First-principles data

Zr3N4 [#11], (001) facet; DFT-r2SCAN; surface formation energy: 0.8 J m⁻²
Li4Co2Al5 [#63]; DFT-r2SCAN; G: 50 GPa; Young's modulus of elasticity: 115 GPa
Dy16O23(O2) [#1]; DFT-r2SCAN; EST (hole): 1.21 eV; energy of the self-trapped hole level above the valence band maximum: 2.65 eV
CrB-type NiB; revTPSS; E_f: -0.3 eV/atom; vs experimental value: formation enthalpy -46.4 kJ/mol (orthorhombic, 298 K)
CuVO2 [C2/m]; r2SCAN+U; volume: 11 Å3/atom
MgScReN4 [#62]; DFT-r2SCAN; mass density: 5.82 g/cm³; cohesive energy: 5.60 eV/atom
LiMg11Zn4Te16 [#121]; DFT-r2SCAN; G: 10 GPa; Young's modulus of elasticity: 28 GPa
CoNi3Pt2 [#12]; DFT-r2SCAN; E_f: -0.1 eV/atom
TiV2O7 [#15]; r2SCAN+U+rVV10; mass density: 4.26 g/cm³; energy above the lowest-energy combination of other phases: 21 meV/atom
Mg2Pt2SnO6(OH)4 [R-3]; DFT-r2SCAN; volume: 14 Å3/atom
Cd7Zn24AlPTe31 [Cm]; HSEsol; E_f: -0.6 eV/atom
Rb5CuPu6Cl36 [#143]; r2SCAN+U (remark: the magnetic order is undecided); net magnetization: 0.0 μ_B/atom
Co3NiSi4 [#146], dilute As solute; DFT-r2SCAN; solution energy of As relative to its pure element: 1.52 eV; ΔH_sol(As) at saturation: 1.69 eV; misfit volume of As: 3.7 Å3; excess of the dissolution enthalpy at saturation over its element-referenced value: 0.17 eV
KSi8As3 [#11], (001) facet; DFT-r2SCAN; r2SCAN E_ads(H2O, molecular): -0.81 eV
NaBa12Ag6 [#204]; DFT-r2SCAN; compression modulus: 12 GPa
Ca4LaPd3 [#140], (103) facet; DFT-r2SCAN; surface formation energy: 0.7 J m⁻²
Li2GeSe3 [#14]; r2SCAN+rVV10; G: 11 GPa; Young's modulus of elasticity: 29 GPa
Ti3AlGeSi4 [#63]; DFT-r2SCAN; net magnetization: 0.0 μ_B/atom
Ti3Au2Al4 [#139], (001) facet, slab: large; DFT-r2SCAN; energy of fluorine adsorption with the regularized-restored SCAN (r²SCAN) functional: 0.69 eV
Y7H2O7F5 [R3]; DFT-HSE06; calculated band gap Eg: 5.3 eV
Ba31O30(OH)Br [P1]; DFT-r2SCAN; mean linear thermal expansion coefficient at 300 K within the full quasi-harmonic approximation (r2SCAN): 16.8 ppm/°C; r²SCAN fraction of the positive part of CTE(300 K) compensated by modes with γi < 0: 0.00 %
K3Na3LiAl3Ge2O12 [#1], (01-1) facet; DFT-r2SCAN (remark: perhaps lowered by a distortion); surface formation energy: 0.9 J m⁻²
HfMnAs2 [#164]; DFT-r2SCAN; mass density: 8.35 g/cm³; energy above the lowest-energy combination of other phases: -35 meV/atom; cohesive energy: 4.69 eV/atom; DOS at the Fermi level: 0.34 per eV per atom
ZrSn2O6 [#65]; DFT-HSE06; net magnetization: 0.0 μ_B/atom
LiGaO2 [#164]; r2SCAN+rVV10; net magnetization: 0.0 μ_B/atom
Sr2CaPtSbTe2 [#194]; DFT-r2SCAN; mass density: 5.94 g/cm³; energy above the lowest-energy combination of other phases: 58 meV/atom; cohesive energy: 4.20 eV/atom; DOS at the Fermi level: 0.33 per eV per atom
RbScO2 [#122]; DFT-r2SCAN; volume: 19 Å3/atom; vs experimental value: RbScO2 (P63/mmc): volume 14.63 Å³/atom (diffraction)
Al2Te3 [#169], (21-30) facet; r2SCAN+rVV10 (remark: perhaps lowered by a distortion); surface formation energy: 0.5 J m⁻²
Rb3Mo10N15 [#38]; DFT-r2SCAN; volume: 13 Å3/atom
RhTiVO6 [P-421m]; DFT-r2SCAN; volume: 10 Å3/atom
BiSbO2S [#11]; r2SCAN+D4; G: 14 GPa; Young's modulus of elasticity: 35 GPa
Fe2PdPt [P4/mmm], (100) surface; DFT-r2SCAN; surface formation energy: 2.1 J m⁻²